DFT results

With HSE06, we obtain for the (011) surface of Mg2SiSe4 (Pnma) (ending in half a plane of MgSe2 over Mg, from the bulk band edges) an ionization potential of 6.60 eV.

Calculations on the Zn₂CdTe₃ (010) surface (Cc, monoclinic) (CdZnTe termination above Te, from the bulk band edges) with r²SCAN+rVV10 yield an ionization potential of 5.41 eV.

With HSE06, we obtain for the TiBaO₃ (100) surface (Amm2, orthorhombic) (BaO termination above TiO₂, from the bulk band edges) an ionization potential of 3.75 eV.

Calculations on the CdI2-type VI₂ (0001) surface (P3̄m1, trigonal) (I termination above V, from the bulk band edges) with HSE06 yield an ionization potential of 6.22 eV.

Calculations on the ferroelectric orthorhombic ZrO₂ (110) surface (2 O termination above O, from the bulk band edges) with r2SCAN yield an ionization potential of 6.19 eV.

With HSE06, we obtain for the Sn₂IF₃ (100) surface (Cmcm, orthorhombic) (half a layer of Sn₂IF₃ termination above Sn₂IF₃, from the bulk band edges) an ionization potential of 5.85 eV.

With HSE06, we obtain for the (11-1) surface of Ag2InGaTe2Se2 (C2) (ending in Te over Ga, from the bulk band edges) an ionization potential of 5.75 eV.

Calculations on the ordered AlSb₀.₅As₀.₅ (101) surface (I4̄2d, tetragonal) (half a layer of Sb termination above Al, from the bulk band edges) with HSE06 yield an ionization potential of 5.21 eV.

With HSE06, we obtain for the fergusonite NbYO₄ (111̄) surface (O termination above Y, from the bulk band edges) an ionization potential of 6.65 eV.

Calculations on the 6H-perovskite MgBa₃Sb₂O₉ (0001) surface (half a layer of Mg termination above BaO₃, from the bulk band edges) with r2SCAN yield an ionization potential of 4.84 eV.

Calculations on the (21-34) surface of Sr3MoO6 (R-3) (ending in Sr over SrO6, Sr and 2 Mo, from the bulk band edges) with r2SCAN yield an ionization potential of 5.00 eV.

Calculations on the Ba₃BPS₇ (102) surface (Pnma, orthorhombic) (2 S termination above Ba₂S₂, from the bulk band edges) with HSE06 yield an ionization potential of 5.42 eV.

With r2SCAN, we obtain for the (101) surface of BeZnSi2P4 (I-4) (ending in half a plane of Zn over P, from the bulk band edges) an ionization potential of 5.52 eV.

Calculations on the (101) surface of SrCrF4 (I4/mcm) (ending in F over Sr, from the bulk band edges) with HSE06 yield an ionization potential of 4.63 eV.

Calculations on the Cr₂CuO₆ (010) surface (P1̄, triclinic) (half a layer of Cu termination above O, from the bulk band edges) with HSE06 yield an ionization potential of 7.24 eV.

With HSE06, we obtain for the SiC₂N₄ (100) surface (Pn3̄m, cubic) (half a layer of Si termination above 2 N, from the bulk band edges) an ionization potential of 8.29 eV.

With r2SCAN, we obtain for the Sr₇GeN₆ (101) surface (Pbcn, orthorhombic) (Sr termination above Sr and SrN, from the bulk band edges) an ionization potential of 2.30 eV.

Calculations on the Rb₃BP₂ (001) surface (C2/c, monoclinic) (Rb termination above P, from the bulk band edges) with r²SCAN+rVV10 yield an ionization potential of 2.33 eV.

Calculations on the SnSc₂MnO₆ (011̄2) surface (R3, rhombohedral) (O termination above O and 2 Sc, from the bulk band edges) with HSE06 yield an ionization potential of 5.30 eV.

Calculations on the ordered Hf₀.₅Zr₀.₅O₂ (110) surface (Cmmm, orthorhombic) (O termination above Zr, from the bulk band edges) with HSE06 yield an ionization potential of 8.57 eV.

Calculations on the KSi₂P₃ (111̄) surface (C2/c, monoclinic) (Si termination above 2 P and 2 P, from the bulk band edges) with r2SCAN yield an ionization potential of 5.05 eV.

Calculations on the (001) surface of scheelite-type YVO4 (I41/a) (ending in 2 O over YV, from the bulk band edges) with HSE06 yield an ionization potential of 8.31 eV.

Calculations on the CdMg₂O₃ (101̄1) surface (P3̄m1, trigonal) (half a layer of O termination above Mg, O and Mg, from the bulk band edges) with r2SCAN yield an ionization potential of 5.84 eV.

Calculations on the double perovskite TaInSr₂O₆ (101̄) surface (O termination above O and O, from the bulk band edges) with r2SCAN yield an ionization potential of 6.67 eV.

Calculations on the Nb₂ZnSr₃O₉ (112̄1) surface (P3̄m1, trigonal) (O (out of NbO₂) termination above NbO (out of NbO₂) and SrO, from the bulk band edges) with HSE06 yield an ionization potential of 7.10 eV.

Calculations on the ZnMg₂SeS₂ (100) surface (Cmc2₁, orthorhombic) (S termination above Mg, from the bulk band edges) with r2SCAN yield an ionization potential of 6.45 eV.

Calculations on the B2 SrS (110) surface (SrS termination above SrS, from the bulk band edges) with r2SCAN yield an ionization potential of 4.11 eV.

With HSE06, we obtain for the ordered ZnTe₀.₇₅Se₀.₂₅ (100) surface (P4̄3m, cubic) (half a layer of Zn termination above TeSe, from the bulk band edges) an ionization potential of 5.52 eV.

With HSE06, we obtain for the ZrMgN₂ (001) surface (I4₁/amd, tetragonal) (N termination above MgZr, from the bulk band edges) an ionization potential of 4.77 eV.

With HSE06, we obtain for the Rb₂B₁₂H₁₂ (331) surface (Fm3̄, cubic) (H (out of BH) termination above H (out of BH₂), BH (out of B₂H), H (out of BH), B (out of BH), B (out of B₂H), B, RbH, BH (out of BH₂), BH, B (out of BH) and BH₂, from the bulk band edges) an ionization potential of 7.97 eV.

Calculations on the huntite-type YGa₃B₄O₁₂ (112̄3) surface (half a layer of O termination above half a layer of Ga, B, 2 O, half a layer of O, O, half a layer of B, Ga, 2 O, 2 O, B (out of BO) and 2 Ga, from the bulk band edges) with HSE06 yield an ionization potential of 8.60 eV.

As measured, GeSe0.5S0.5 (alloy, Pnma) has an ionisation energy of 5.6 eV (XPS). With HSE06, we obtain for the ordered GeSe₀.₅S₀.₅ (110) surface (Pmc2₁, orthorhombic) (SeS termination above Ge, from the bulk band edges) an ionization potential of 5.57 eV.